Simulation summary

- Co2PtGeSi2 (space group #123): MS0 calculated band gap 0.00 eV
- YRh2Al2 (space group #139): HSE06 bulk modulus 129 GPa
- Co5Ir (space group P4/mmm), -1% biaxial strain in the (001) plane: PBEsol strain normal to the (001) plane 1.354 %
- ordered Zr4CuAs0.5P0.5 (space group #83), 5 GPa: PBEsol density of states within about 0.4 eV of the Fermi level 0.863 states/eV per atom
- A15 Ta3Au, uniaxially strained by +1.2% along [110]: LDA density of states within about 0.2 eV of the Fermi level 1.481 states/eV per atom
- Cr2Zn2CoNi (space group #38): r2SCAN density of states within about 0.2 eV of the Fermi level 0.460 states/eV per atom
- ordered Hf0.5Ti0.5Au (space group #12), uniaxially strained by +3.6% along [100]: PBEsol density of states within about 0.2 eV of the Fermi level 0.773 states/eV per atom, spin polarisation near the Fermi level 23.99 %, largest spin moment on one atom 0.930 μB, energy relative to the unstrained cell 4.032 meV/atom, uniaxial stress, positive in tension 1.822 GPa
- ε-Ti2N: SCAN energy of formation -1.50 eV/atom; vs measured: formation enthalpy = -397.4 kJ/mol (handbook value quoted as experimental)